DFT results

DFT-PBEsol predicts that cubic NaBaCeAsO6 (F-43m) has a ρ_calc of 5.790 g cm⁻³, a mean nearest-neighbour (NN) spacing of 2.103 Å, an a-axis lattice constant of 8.147 Å and an average As-site bond length (6 nearest neighbors) of 1.864 Å. GW (G0W0@PBE) gives trigonal K2PdC2 (P-3m1) (on the lattice of Rb2PdC2) a calculated smallest direct gap of 1.767 eV. In experiments on unstrained K2PdC2 (P-3m1), the smallest direct gap is 2.55 eV (powder, diffuse reflectance). DFT-PBE gives HfMoP2 (Imm2) (-0.8% uniaxial strain along [001]) an a-axis lattice constant of 3.267 Å, a cell parameter along the b axis of 3.431 Å, a unit-cell parameter c of 11.48 Å, a ρ_calc of 8.678 g cm⁻³, a mean nearest-neighbour (NN) spacing of 2.505 Å and a minimum distance from Hf to its nearest neighbors of 2.585 Å. DFT-PBE gives gamma-silicon nitride (at 16 GPa) a volume of 8.1 Å^3/atom. Experiment gives Si3N4 (P63/m) at ambient pressure a volume of 10.40 Å³/atom (295 K, diffraction).